Computed values

DFT-r2SCAN run on H2Li2Pd (space group I4/mmm) finished: formation energy per atom = -0.47 eV per atom
vdW-DF-C09 run on CNNaO (space group R3m) finished: formation energy per atom = -1.09 eV per atom; vs experiment: formation enthalpy = -405 kJ/mol (298.15 K, critically evaluated thermochemical data)
PW91 run on AlGeNa (space group P4/nmm) finished: formation energy per atom = -0.22 eV per atom
PET-OMat-S (machine-learned potential) run on B2AlPSb2 (space group I-4m2) finished: formation energy per atom = 0.28 eV per atom